First-principles data

| formula | space group | case | theory | remark | calculated energy band gap [eV] | lab value |
|---|---|---|---|---|---|---|
| CrSi2 | I4/mmm | (110) surface, 8.7 Å film | PW91 | doubtful | 0.00 | bulk CrSi2 (hexagonal C40, P6222): band gap = 0.4 eV (quoted from earlier experiments) |
| Sb2Se3 | Pnma | sheet, 1 layer | HSE06@PBE | - | 1.33 | bulk Sb2Se3 (orthorhombic, Pnma): band gap = 1.2 eV (0 K, approximate) |